First-principles data

hybrid DFT (HSE06) gives praseodymium orthoborate (P2₁/m) (remark: 4f levels left out) a theoretical E_g (direct) of 6.25 eV.

PBE0 predicts that AcZrNbO₆ (C2/m) has a theoretical E_g (direct) of 6.19 eV and a density of 6.24 g/cc.

DFT (r2SCAN) gives lithium yttrium tetrafluoride (P4/nbm) a theoretical E_g (direct) of 8.24 eV. When LiYF4 (scheelite, I41/a) is measured, the band gap is 10.0 eV.

hybrid DFT (HSE06) gives kesterite Ag₂ZnSnTe₄ a theoretical E_g (direct) of 0.85 eV.

hybrid DFT (HSE06) gives GdMgRuB₆ (Pbam) a theoretical E_g (direct) of 0.64 eV.

hybrid DFT (HSE06) predicts that ZnGaPS (R3m) has a theoretical E_g (direct) of 2.85 eV and a theoretical E_gap with SO coupling of 2.74 eV.

hybrid DFT (HSE06) gives Ag₃AuSe₂ (I4₁32) a theoretical E_g (direct) of 0.82 eV, a density of 8.76 g/cc and a formation energy ΔE_cp relative to the most competing phases of -5 meV per atom. Experimentally, it has a band gap of 0.9 eV (powder, diffuse reflectance) and a density of 9.1 g/cm³ (fischesserite, X-ray density).

hybrid DFT (HSE06) predicts that YTiRuO₆ (C2/m) has a theoretical E_g (direct) of 2.76 eV, a theoretical E_gap with SO coupling of 2.71 eV, a density of 5.10 g/cc and a formation energy ΔE_cp relative to the most competing phases of 1 meV per atom.

hybrid DFT (HSE06) gives KAcS2 (P63/mmc) a theoretical E_g (direct) of 3.83 eV and a theoretical E_gap with SO coupling of 3.66 eV.

r2SCANh predicts that thoreaulite (SnTa₂O₆) has a theoretical E_g (direct) of 3.06 eV, a theoretical E_gap with SO coupling of 3.00 eV, a density of 8.25 g/cc and a formation energy ΔE_cp relative to the most competing phases of -23 meV per atom.

r2SCAN+U predicts that Li5CuO3 (P3m1) has a theoretical E_g (direct) of 2.00 eV.

r2SCANh gives bismuth orthotantalate (Pnna) a theoretical E_g (direct) of 4.40 eV, a theoretical E_gap with SO coupling of 4.10 eV, a density of 9.12 g/cc and a formation energy ΔE_cp relative to the most competing phases of -37 meV per atom. When BiTaO4 (P-1) is measured, the band gap is 2.77 eV (powder, UV-visible diffuse reflectance). When BiTaO4 (phase not stated) is measured, the band gap is 2.7 eV and the density is 9.149 g/cm³ (from XRD lattice parameters).

r2SCAN0 gives LuY(BO₃)₂ (P-1) a theoretical E_g (direct) of 7.99 eV, a density of 5.45 g/cc and a formation energy ΔE_cp relative to the most competing phases of 33 meV per atom.

HSE06+D3 predicts that Li₂Ge₂Te₃ (R-3m) has a theoretical E_g (direct) of 1.32 eV, a density of 5.50 g/cc and a formation energy ΔE_cp relative to the most competing phases of 75 meV per atom.

r2SCAN+U+rVV10 gives CuMg4O5 (P-1) a theoretical E_g (direct) of 2.03 eV.

hybrid DFT (HSE06) predicts that MgTa₂N₄ (Cmcm) has a theoretical E_g (direct) of 1.91 eV, a density of 9.50 g/cc and a formation energy ΔE_cp relative to the most competing phases of 100 meV per atom.

hybrid DFT (HSE06) gives GaGe₂Si₄As (I-4) a theoretical E_g (direct) of 0.88 eV.

HSE06+D3 predicts that CsZnGaAs₂ (Pnma) has a theoretical E_g (direct) of 0.90 eV, a density of 5.90 g/cc and a formation energy ΔE_cp relative to the most competing phases of 48 meV per atom.

hybrid DFT (HSE06) predicts that Li₈Mn₈Ga₉SbTe₂₄ (I-4m2) has a theoretical E_g (direct) of 1.32 eV, a density of 4.67 g/cc and a formation energy ΔE_cp relative to the most competing phases of 22 meV per atom.

HSE06+D3 gives tungsten(IV) selenide (P-6m2) a theoretical E_g (direct) of 2.23 eV, a theoretical E_gap with SO coupling of 1.33 eV, a density of 9.10 g/cc and a formation energy ΔE_cp relative to the most competing phases of 55 meV per atom. In experiments on WSe2 (2H, P63/mmc), the smallest direct gap is 1.71 eV (77 K, A exciton transition energy, exciton binding not added). In experiments on WSe2 (P-6m2), the optical gap is 1.74 eV (film, 1 layer, 12 K, micro-photoluminescence). In experiments on WSe2 (hexagonal, P63/mmc), the density is 9.2 g/cm³ (298 K).

r2SCAN+rVV10 predicts that InSiAsSe (R3m) has a theoretical E_g (direct) of 1.08 eV.

r2SCAN+U+rVV10 predicts that vanadium(IV) oxyfluoride (Cmcm) has a theoretical E_g (direct) of 2.79 eV.

hybrid DFT (HSE06) gives Ba₃Sn₂O₅S₂ (I4/mmm) a theoretical E_g (direct) of 1.62 eV.

hybrid DFT (HSE06) predicts that Ca₂Hf₅O₁₂ (P1) has a theoretical E_g (direct) of 6.36 eV, a theoretical E_gap with SO coupling of 6.25 eV, a density of 8.19 g/cc and a formation energy ΔE_cp relative to the most competing phases of 18 meV per atom.